tetragonal SrRuO₃ [I4/mcm], under 3 GPa pressure by SevenNet-l3i5 (machine-learned potential) → volume per atom 12.3 A^3/atom [expt.: SrRuO3 (Pnma) at ambient pressure: volume 12.08 Å³/atom (diffraction)]
orthorhombic Hf₄Fe₃Rh [Pmmm] by WC → electronic DOS in a window of about ±0.2 eV centered on the Fermi energy 0.641 states/eV per atom, spin polarisation of the electronic states near the Fermi level 48.76 %, maximum site-projected spin moment 0.505 μ_B
cubic ZnGa₂Se₄ [Fd3̄m], ε_[110] = -3%, uniaxial by PBEsol → strain energy Es 4.954 meV per atom, uniaxial stress (tension positive) -2.469 GPa
IrCuO3 [C2/m] by PBEsol → volume per atom 11.2 A^3/atom
BNH2 [P43212] by r2SCAN+D4 → me* 1.83 m0
tetragonal Mo₂Ni [I4/mcm] by PET-OMat-S (machine-learned potential) (remark: without LO-TO splitting) → highest Γ-point phonon frequency 330 cm^-1
monoclinic AsSe [P2₁/c], ε_[010] = +1%, uniaxial by SCAN0 → computed minimum vertical band gap 2.965 eV
tetragonal CoGe₂ [P4₂/mnm], (001) plane strained biaxially by +3%, remaining dimensions unchanged by HSE06 → electronic DOS in a window of about ±0.2 eV centered on the Fermi energy 0.310 states/eV per atom, strain energy Es 25.25 meV per atom, mean in-plane stress σ∥ (positive = tensile) 7.758 GPa
AlN [Fm-3m], -1% uniaxial strain along [110] by rSCAN → volume per atom 8.2 A^3/atom [expt.: unstrained AlN (P63mc): volume 10.43 Å³/atom (diffraction)]
orthorhombic LaAuSe₂ [Pnnm] by PBEsol → enthalpy of formation -1.22 eV per atom
orthorhombic Zr₃V [Cmcm] by PBEsol → volume per atom 19.9 A^3/atom
tetragonal Sr₂LaMn₂O₇ [I4mm], ↑↓↑↓ spin stacking of (110) planes by HSE06 → magnetic moment 0.00 μB per atom
ScTeCl, 2D slab by LDA → mean 2D Young's modulus 43.87 N/m
triclinic Mg₂Cd₄Se₅S [P1] by PBEsol → enthalpy of formation -0.80 eV per atom
PtPdNi6Si4 [Pm] by PBEsol → electronic DOS in a window of about ±0.4 eV centered on the Fermi energy 0.363 states/eV per atom
orthorhombic Ag₂AuCu₅ [Amm2] by PBEsol (remark: doubtful: two programs disagree under PBEsol) → optical constant n at 193 nm 1.223
orthorhombic Pd₆AlBi [Amm2] by r²SCAN → volume per atom 15.9 A^3/atom
hexagonal TaRe₃Se₆Te₂ [P6̄m2] by rev-vdW-DF2 → volume per atom 22.3 A^3/atom
SbS [C2/m] by N12 → computed Eg 0.00 eV
BaSiF6 [Fm-3m] by PBEsol → volume per atom 19.4 A^3/atom [expt.: BaSiF6 (R-3m): volume 13.08 Å³/atom (diffraction)]
orthorhombic CaAu₄P₂ [Cmmm] by PBEsol → volume per atom 17.9 A^3/atom
tetragonal MgScSi₆ [P4/mmm] by HSE06 (remark: doubtful: it includes the strain energy of another functional's geometry) → enthalpy of formation 0.11 eV per atom
monoclinic Cs₂UO₂I₄ [C2/m] by MACE-MPA-0 (machine-learned potential) → volume per atom 43.2 A^3/atom
AuAlSe2 [R3m] by PBEsol → volume per atom 24.8 A^3/atom
cubic IrAl₇ [Fm3̄m] by PBEsol → electronic DOS in a window of about ±0.2 eV centered on the Fermi energy 0.396 states/eV per atom
orthorhombic MnAg₆Pt₂ [Immm], spin-unpolarized by vdW-DF2 → electronic DOS in a window of about ±0.4 eV centered on the Fermi energy 1.180 states/eV per atom
V2TiZr2N5 [R3m], -1.5% uniaxial strain along [0001] by PET-OMat-S (machine-learned potential) → volume per atom 10.3 A^3/atom
Ta3CrAl2C2 [P3m1] by SOGGA → electronic DOS in a window of about ±0.2 eV centered on the Fermi energy 0.402 states/eV per atom
tetragonal CaCuAsF [P4/nmm], ε_[100] = -1%, uniaxial by PET-OMat-S (machine-learned potential) → volume per atom 16.6 A^3/atom
HgTl2PbBr4 [C2/m], -0.5% biaxial strain in the (100) plane by r²SCAN → me* 0.35 m0
trigonal Ba₃FeSn₂O₉ [P3̄m1], under 10 GPa pressure by AM05 → magnetic moment 0.27 μB per atom
monoclinic AuIn₄P₂ [C2/m] by SevenNet-0 (machine-learned potential) → lowest q = 0 optical phonon frequency ν_opt (minus sign if imaginary) 28.48 cm^-1